{"compound": "Ga₂IrLi", "space_group": "Fm3̄m", "system": "(001) in-plane biaxial strain of +3%", "method": "SevenNet-0 (machine-learned potential)", "volume per atom [A^3/atom]": 14.1, "experiment": "unstrained Ga2IrLi (Fm-3m): volume 13.53 Å³/atom (diffraction)"}
{"compound": "Al₂Ga₃P₂Sb₃", "space_group": "Imm2", "method": "DFT-PBE", "orientationally averaged effective hole mass (harmonic average) [m_0]": 0.148}
{"compound": "Au₈S", "space_group": "F4̄3m", "system": "at a pressure of 2 GPa", "method": "DFT-r2SCAN", "lattice parameter a [angstrom]": 8.877, "calculated density [g/cm³]": 15.27, "mean NN distance [angstrom]": 2.601, "shortest bond length from Au to its first coordination sphere [angstrom]": 2.217, "distance from gold to the furthest atom in its first coordination sphere [angstrom]": 3.197, "relative change in volume ΔV/V0 [%]": -1.879}
{"compound": "HgCdCs₂Cl₆", "space_group": "Fm3̄m", "method": "PET-MAD-S 1.6 (machine-learned potential)", "GH [GPa]": 12.11, "isotropic Young's modulus in the Voigt–Reuss–Hill (VRH) scheme [GPa]": 32.39, "elastic stiffness constant C11 [GPa]": 46.76, "elastic stiffness constant C12 [GPa]": 26.24, "elastic stiffness constant C44 [GPa]": 13.53}
{"compound": "NiFe₂CrTi₄", "space_group": "R3m", "method": "DFT-PBE", "lattice parameter a [angstrom]": 4.227, "cell length c [angstrom]": 20.57, "calculated density [g/cm³]": 6.479, "mean NN distance [angstrom]": 2.543}
{"compound": "B27 TiSi", "system": "(001) in-plane biaxial strain of +2.25%", "method": "TPSS", "density of states within about 0.2 eV of the Fermi energy [states/eV per atom]": 0.310}
{"compound": "Mg3Cd3Zn2S8", "space_group": "C2/m", "system": "at 6 GPa", "method": "GLLB-SC", "calculated band-gap energy [eV]": 1.76}
{"compound": "InAlO3", "space_group": "C2/m", "method": "DFT-PBEsol", "In-site bond length averaged over the 6 nearest neighbours [angstrom]": 2.175}
{"compound": "4H-Ge", "space_group": "P63/mmc", "method": "GFN1-xTB (tight binding)", "remark": "without LO-TO splitting", "maximum zone-center phonon frequency (no LO-TO splitting) [cm^-1]": 228, "experiment": "Ge (Fd-3m): highest zone-centre phonon 300 cm⁻¹ (at room temperature, by Raman spectroscopy, on intrinsic Ge)"}
{"compound": "La", "space_group": "Im3̄m", "method": "DFT-PBE", "calculated density [g/cm³]": 6.080, "mean NN distance [angstrom]": 3.666, "lattice parameter a [angstrom]": 4.233, "La-site bond length averaged over the 8 nearest neighbours [angstrom]": 3.666, "experiment": "density 5970 kg/m³ (γ, bcc, high-temperature phase, stable above 868 C), a = 4.26 Å (γ, bcc, above 865 C)"}
{"compound": "Mo₂WS₆", "space_group": "Cm", "system": "+1.5% uniaxial strain parallel to [010]", "method": "GFN1-xTB (tight binding)", "calculated minimum direct band gap [eV]": 1.552}
{"compound": "Hf2SSe3", "space_group": "P-3m1", "system": "P-3m1 order with 25% unlike pairs", "method": "PET-MAD-S 1.6+D3(BJ) (machine-learned potential)", "formation energy [eV/atom]": -1.63}